KBiTi2O6 [Pmm2]; r2SCAN+rVV10; theoretical band gap 3.07 eV [experiment: K0.5Bi0.5TiO3 (alloy, P4mm): optical gap 3.01 eV (ceramic, direct, UV-visible)]
CsLuSn2O6 [Amm2], at 1.5 GPa; revTPSS; volume 13.4 Å³/atom
monoclinic In4GaBN6 [Cm]; PET-MAD-S 1.6 (machine-learned potential); lowest optical phonon at the zone centre (negative if imaginary) 107.1 cm⁻¹
hexagonal SrCaO2 [P-6m2], ε_[1-100] = +1%, uniaxial; PBEsol (remark: doubtful); electron effective mass 0.74 m_e
matlockite (PbFCl), biaxially strained by -3% in the (100) plane; r2SCAN; theoretical band gap 3.92 eV [experiment: unstrained PbFCl (P4/nmm): band gap 5.2 eV (single crystal, reflection spectroscopy)]
Co2NiIn [I4/mmm], +1.2% biaxial strain in the (001) plane; rVV10; theoretical band gap 0.00 eV
rhombohedral La2FeAl3 [R-3m]; PBE; density of states within about 0.2 eV of the Fermi level 0.868 states/eV per atom; spin polarisation near the Fermi level -28.40 %; largest spin moment on one atom 2.427 μB
monoclinic Ba2FeB2O6 [P21/c]; PBE+U; volume 14.6 Å³/atom
monoclinic SiC (silicon carbide) [Cm], ε_[010] = -0.8%, uniaxial; PBE; density of states within about 0.2 eV of the Fermi level 0.205 states/eV per atom; energy relative to the unstrained cell 0.564 meV/atom; uniaxial stress, positive in tension -2.078 GPa
orthorhombic FeSb (iron monoantimonide) [Cmcm], under biaxial strain of +1% in the (001) plane, other dimensions fixed; rSCAN; magnetic moment 0.00 μB/atom
rhombohedral ZrNb3N4 [R-3m], under an applied pressure of 2 GPa; PBE; volume 11.0 Å³/atom
Si5CGe4 [Imm2]; PBEsol; volume 18.5 Å³/atom
Al4TeSe2S [P3m1]; PBE+D3; formation energy -0.69 eV/atom
hexagonal Cd3B2Pb3C2 [P-6m2], at the lattice parameters of Cd3B2Sn3C2; revPBE; density of states within about 0.2 eV of the Fermi level 0.381 states/eV per atom
trigonal LaYO3 (lanthanum yttrium oxide) [P3m1]; r2SCAN; volume 15.0 Å³/atom
monoclinic Bi3Sb [Pm], ε_[001] = +2.25%, uniaxial; HSEsol; theoretical band gap 0.00 eV
LaScTa2O8 [Cm], -0.75% biaxial strain in the (001) plane; PBEsol; energy relative to the unstrained cell 1.131 meV/atom; mean in-plane stress, positive in tension -1.800 GPa
Zr6AgGa2 [P-62m]; PBE; density of states within about 0.2 eV of the Fermi level 1.056 states/eV per atom
orthorhombic In2CrO5 [Cmcm]; r2SCAN; largest spin moment on one atom 2.110 μB
cubic MnS (manganese(II) sulfide) [Fm-3m]; r2SCAN (remark: not the ground state); bulk modulus 75 GPa [experiment: bulk modulus 81 GPa (298 K, isothermal)]
rhombohedral InGaSe2 [R3m], biaxially strained by -1.6% in the (0001) plane; LDA; energy relative to the unstrained cell 4.251 meV/atom; mean in-plane stress, positive in tension -1.704 GPa
monoclinic MgZnO2 [C2/c]; MACE-MPA-0 (machine-learned potential); formation energy -2.14 eV/atom
tetragonal HfZrGe2O8 [I-4]; HSE06@PBE; theoretical band gap 5.89 eV
tetragonal MnFe2Sn [P4/mmm]; rVV10; magnetic moment 0.23 μB/atom [experiment: MnFe2Sn (P63/mmc): saturation moment per atom 1.468 μB (polycrystal, 10 K)]
tetragonal LaLuGa2O6 [P4/mmm]; SevenNet-0 (machine-learned potential); lowest optical phonon at the zone centre (negative if imaginary) -176.9 cm⁻¹
Hf2WMoN4 [P4mm]; PET-OMat-S (machine-learned potential); elastic constant C44 75.47 GPa; Poisson's ratio (Hill average) 0.313; longitudinal speed of sound in a polycrystal 5.865 km/s; transverse speed of sound in a polycrystal 3.061 km/s; elastic Debye temperature 459.6 K
B20 manganese monosilicide, biaxially strained by -0.5% in the (001) plane; PET-OMat-S (machine-learned potential); volume 11.5 Å³/atom [experiment: unstrained MnSi (P213): volume 11.82 Å³/atom (diffraction)]
orthorhombic Sr3P4 [Fdd2]; r2SCAN; lattice constant a 14.33 Å; lattice constant b 17.43 Å; lattice constant c 5.860 Å; density 3.511 g/cm³; mean distance to the nearest neighbour 2.583 Å [experiment: a = 14.3, b = 17.372, c = 5.839 Å (on the paper's own axes)]
GeSi2N4 [Cc]; LDA (remark: doubtful); hole mass (harmonic mean over directions) 1.347 m_e
SrZrNi4P4 [C2/m]; PBEsol; volume 13.7 Å³/atom
monoclinic TiTaVSi6 [P2], under biaxial strain of -3% in the (001) plane, other dimensions fixed; PBE; density of states within about 0.2 eV of the Fermi level 0.271 states/eV per atom; energy relative to the unstrained cell 38.10 meV/atom; mean in-plane stress, positive in tension -15.82 GPa
trigonal Si2C (disilicon carbide) [P3m1]; LDA; theoretical band gap 0.00 eV